* L1₁-ordered CuPt, at 6 GPa: r²SCAN volume 13.3 Å³ per atom
* L12 Rh3Ti: PW91 volume 14.3 Å³ per atom; vs expt.: volume 13.96 Å³/atom (diffraction)
* cubic BaF2 (space group Fm-3m), at 8 GPa: PBE+D3(BJ) volume 18.1 Å³ per atom; vs expt.: BaF2 (Fm-3m) at ambient pressure: volume 19.86 Å³/atom (diffraction)
* TaVMoP3 (space group P3m1): PET-OMat-S (machine-learned potential) volume 14.6 Å³ per atom
* ZnSe, +1.5% biaxial strain in the (001) plane: r2SCAN+D3(BJ) volume 22.7 Å³ per atom; vs expt.: unstrained ZnSe (F-43m): volume 22.76 Å³/atom (diffraction)
* antifluorite Na2Te: GGA-PBEsol volume 31.8 Å³ per atom; vs expt.: volume 32.60 Å³/atom (diffraction)
* antifluorite Rb2Se (space group Fm-3m, cubic), -0.75% biaxial strain in the (001) plane: revTPSS volume 43.9 Å³ per atom; vs expt.: unstrained Rb2Se (Fm-3m): volume 42.97 Å³/atom (diffraction)
* Hf2ZrC2N (space group P3m1): PET-OMAD-S (machine-learned potential) volume 12.1 Å³ per atom
* kotulskite (PdTe), -1.5% biaxial strain in the (0001) plane: LDA volume 20.1 Å³ per atom; vs expt.: unstrained PdTe (P63/mmc): volume 21.17 Å³/atom (diffraction)
* tetragonal Al2PSb (space group P-4m2, tetragonal): PET-OMat-S (machine-learned potential) volume 25.2 Å³ per atom
* rhombohedral Sr2NI (space group R-3m, rhombohedral): GGA-PBEsol volume 26.2 Å³ per atom; vs expt.: volume 26.69 Å³/atom (150 K, diffraction)
* fluorite CdF2, -1.6% biaxial strain in the (001) plane: GGA-PBEsol volume 12.8 Å³ per atom; vs expt.: unstrained CdF2 (Fm-3m): volume 13.03 Å³/atom (diffraction)
* rhombohedral AlGaN2 (space group R-3m, rhombohedral): GGA-PBEsol volume 8.9 Å³ per atom
* B2 GaRu: r²SCAN volume 13.5 Å³ per atom; vs expt.: volume 13.64 Å³/atom (diffraction)
* SnTe (space group R3m): PET-OMAD-S (machine-learned potential) volume 31.0 Å³ per atom; vs expt.: SnTe (Fm-3m): volume 31.45 Å³/atom (diffraction)
* tetragonal AlIn2P3 (space group I-4m2, tetragonal): r²SCAN volume 23.8 Å³ per atom
* delta-Al3Ni2 (space group P-3m1), at 4 GPa: r²SCAN volume 13.2 Å³ per atom
* InP, -1.5% uniaxial strain along [001]: GGA-PBE volume 26.3 Å³ per atom; vs expt.: unstrained InP (F-43m): volume 25.27 Å³/atom (diffraction)
* cubic Li8SO3 (space group Pm-3m, cubic): GGA-PBEsol volume 9.7 Å³ per atom
* fcc Ir (space group Fm-3m): GGA-PBE volume 14.5 Å³ per atom; vs expt.: volume 14.15 Å³/atom (diffraction)
* AlAs, +1.6% uniaxial strain along [001]: PET-OMAD-S (machine-learned potential) volume 23.0 Å³ per atom; vs expt.: unstrained AlAs (F-43m): volume 22.67 Å³/atom (diffraction)
* tetragonal W2Ti (space group I4/mmm, tetragonal): PET-OMAD-S (machine-learned potential) volume 15.7 Å³ per atom
* CuAu I, at 12 GPa: GGA-PBE volume 13.9 Å³ per atom; vs expt.: CuAu (P4/mmm) at ambient pressure: volume 14.39 Å³/atom (diffraction)
* rosiaite (PbSb2O6), at 3 GPa: vdW-DF-cx volume 14.7 Å³ per atom; vs expt.: PbSb2O6 (P-31m) at ambient pressure: volume 14.49 Å³/atom (diffraction)
* SrCd2Si2 (space group I4/mmm): LDA volume 21.1 Å³ per atom
* ZrPt3 (space group P63/mmc): PW91 volume 16.7 Å³ per atom; vs expt.: ZrPt3 (Pm-3m): volume 15.88 Å³/atom (diffraction)
* AlTi2C MAX phase (space group P6_3/mmc, hexagonal): r²SCAN volume 13.9 Å³ per atom
* RuNiSi2 (space group P4/mmm): PET-OMat-S (machine-learned potential) volume 12.0 Å³ per atom
* tetragonal LaSCl (space group P4/nmm, tetragonal): GGA-PBEsol volume 26.1 Å³ per atom; vs expt.: LaSCl (Pbcm): volume 28.01 Å³/atom (diffraction)
* TiSiC2 (space group P-4m2): GGA-PBEsol volume 11.6 Å³ per atom
* zinc-blende GaP (space group F-43m): SevenNet-0 (machine-learned potential) volume 20.9 Å³ per atom; vs expt.: volume 20.24 Å³/atom (diffraction)
* tetragonal Zn2SeTe (space group P-4m2, tetragonal), at 4 GPa: LDA volume 23.2 Å³ per atom